Simulation summary

Calculations on WAs (space group No. 63) with DFT (LDA) yield a calculated band-gap energy of 0.00 eV. With EV93, we obtain for CaAg2SnSe4 (space group No. 121) (on the lattice of CaAg2SnS4) a calculated band-gap energy of 1.40 eV. Calculations on MgTaCo2 (space group No. 225) (on the lattice of MgZrCo2) with MS1 yield a calculated band-gap energy of 0.00 eV. Calculations on AgScS2O8 (space group C2/m) with hybrid DFT (HSE06) yield a calculated band-gap energy of 5.19 eV. Calculations on SnMo2S8 (space group No. 164) with r2SCAN+D3(BJ) yield a calculated band-gap energy of 0.00 eV. With GFN1-xTB (tight binding), we obtain for HfSi3C4 (space group Amm2) (Amm2 order) a calculated band-gap energy of 1.24 eV. With HISS, we obtain for NbC (space group No. 71) a calculated band-gap energy of 0.00 eV. In experiments on NbC (Fm-3m), the band gap is 0 eV (a metal, no gap). Calculations on Y2Zr2Se7 (space group No. 12) with hybrid DFT (HSE06) yield a calculated band-gap energy of 1.93 eV.